First-principles data

[DFT (PBE)] ordered Sn0.4Si0.6 (space group Cm, no. 8), -1% equibiaxial strain in (001): atomic volume = 26 Å^3/atom
[DFT (LDA)] MoSeTe (space group P63mc, no. 186), +0.8% equibiaxial strain in (0001): atomic volume = 22 Å^3/atom
[DFT (PBE)] Al3PAs2 (space group P3m1, no. 156): atomic volume = 23 Å^3/atom
[DFT (PBEsol)] Sr2ZrCrO6 (space group P4/mmm): atomic volume = 13 Å^3/atom
[PET-MAD-S 1.6+D3(BJ) (machine-learned potential)] MgBrI (space group P3m1, no. 156), +1.6% uniaxial deformation along [11-20]: atomic volume = 30 Å^3/atom
[PET-MAD-S 1.6 (machine-learned potential)] chalcopyrite InCuS2 (space group I-42d, no. 122): atomic volume = 21 Å^3/atom [experiment: volume = 21.04 Å³/atom (diffraction)]
[DFT (PBE)] Zn2HgCdS4 (space group Cm, no. 8), -3.6% equibiaxial strain in (010): atomic volume = 22 Å^3/atom
[DFT (PBE)] bcc In: atomic volume = 28 Å^3/atom [experiment: In (I4/mmm): volume = 26.02 Å³/atom (diffraction)]
[PET-OMat-S (machine-learned potential)] Ge2Si (space group I4/mmm, no. 139): atomic volume = 19 Å^3/atom
[DFT (r2SCAN)] WVC2 (space group Pmm2, no. 25), -4.5% equibiaxial strain in (001): atomic volume = 9 Å^3/atom
[DFT (r2SCAN)] CuLa (space group Pnma, no. 62): atomic volume = 25 Å^3/atom
[DFT (PBEsol)] Pb4CdSe5 (space group I-4m2, no. 119): atomic volume = 37 Å^3/atom
[MACE-MPA-0 (machine-learned potential)] PtRhO4 (space group Cmmm, no. 65), -0.75% uniaxial deformation along [010]: atomic volume = 11 Å^3/atom
[WC] Si: atomic volume = 20 Å^3/atom [experiment: volume = 20.02 Å³/atom (diffraction)]
[DFT (PBEsol)] AlGaInP3 (space group Cm, no. 8), -0.8% equibiaxial strain in (100): atomic volume = 22 Å^3/atom
[DFT (PBEsol)] Al4GaP2Sb3 (space group R3m, no. 160): atomic volume = 25 Å^3/atom